How well do first-principles methods describe C9H10ClN3O (P-1)?

### Volume
| source | value | notes |
|---|---|---|
| measured | 9.92 Å³/atom | 293 K, diffraction |
| r2SCAN+rVV10 | 9.09 Å³/atom | calculated |